AlAuIrZr (F$\bar{4}$3m, #216) was studied in HSE06, where its theoretical band gap equals 0.00 eV. B$_{2}$F$_{8}$V (C2/m, #12) was studied in HSE06+D3(BJ), where its theoretical band gap equals 5.14 eV. MgRhZn (Amm2, #38) (biaxially strained by +3% in the (100) plane) was studied in HSE06, where its theoretical band gap equals 0.00 eV. Within HISS, ordered Ga$_{0.5}$Al$_{1.5}$NBi (Cmm2, #35) is found to have a theoretical band gap of 0.00 eV. Within optB88-vdW, PdSnBi2 (Cmmm) is found to have a theoretical band gap of 0.00 eV. As$_{3}$I$_{4}$PTe$_{4}$ (P3m1, #156) was studied in r2SCAN+D3(BJ), where its theoretical band gap equals 1.10 eV. Within LDA, Li5PS (P4/mmm) (+1.6% uniaxial strain along [001], other dimensions held) is found to have a theoretical band gap of 1.27 eV. Within r²SCAN, Al$_{3}$BP$_{4}$ (Pmm2, #25) is found to have a theoretical band gap of 1.29 eV. Within HSE06, ordered CuAlTe$_{1.5}$Se$_{0.5}$ (C2, #5) is found to have a theoretical band gap of 2.06 eV. Within OFR2, PtRu (P$\bar{6}$m2, #187) is found to have a theoretical band gap of 0.00 eV. Cd2HgSeTe2 (P1) was studied in HSE06, where its theoretical band gap equals 0.85 eV. BrClH$_{2}$K$_{4}$ (P2/m, #10) (under 6 GPa) was studied in GW (G0W0 from r2SCAN), where its theoretical band gap equals 7.17 eV. O$_{4}$PbSi (Cmmm, #65) was studied in evGW0@r2SCAN, where its theoretical band gap equals 1.23 eV. Co$_{2}$GaHf (Fm$\bar{3}$m, #225) (uniaxially strained by -3% along [111]) was studied in HSE12, where its theoretical band gap equals 0.00 eV. Within LDA, H$_{4}$La$_{4}$S$_{2}$SeTe (C2/m, #12) (biaxially strained by +1.5% in the (010) plane) is found to have a theoretical band gap of 1.82 eV. PbSbTe$_{3}$ (P2$_{1}$/m, #11) was studied in SCAN, where its theoretical band gap equals 0.00 eV. L12 NiPt3 (Pm-3m) was studied in HSE12s, where its theoretical band gap equals 0.00 eV. Experimentally, unstrained NiAl (CsCl structure, Pm-3m) has a band gap of 0 eV (metallic, no gap). Within LDA, nickel monoaluminide (Pmmn, #59) (lattice fixed to that of NiSi) is found to have a theoretical band gap of 0.00 eV. Within HSE06, ordered CdAs$_{0.25}$P$_{1.75}$ (P2, #3) is found to have a theoretical band gap of 1.34 eV. Experimentally, HgS (F-43m) has an optical gap of 0.54 eV (film, absorption edge from transmission and reflection). beta-mercury(II) sulfide (F$\bar{4}$3m, #216) was studied in HSE06, where its theoretical band gap equals 0.22 eV. Within rSCAN, BaNa$_{2}$O$_{2}$ (P$\bar{3}$m1, #164) is found to have a theoretical band gap of 3.28 eV. Measurements on Cu2ZnSiS4 (wurtz-stannite, Pmn21) find a band gap of 2.97 eV (300 K, indirect). stannite CZSiS (I$\bar{4}$2m, #121) was studied in GGA-PBEsol, where its theoretical band gap equals 1.23 eV. InMgRhTi (F$\bar{4}$3m, #216) (lattice fixed to that of MgTiRhAl) was studied in DD-r2SCANH, where its theoretical band gap equals 0.97 eV. Pt3Rh (Pm-3m) (at 2 GPa) was studied in HSE12s+SOC, where its theoretical band gap equals 0.00 eV.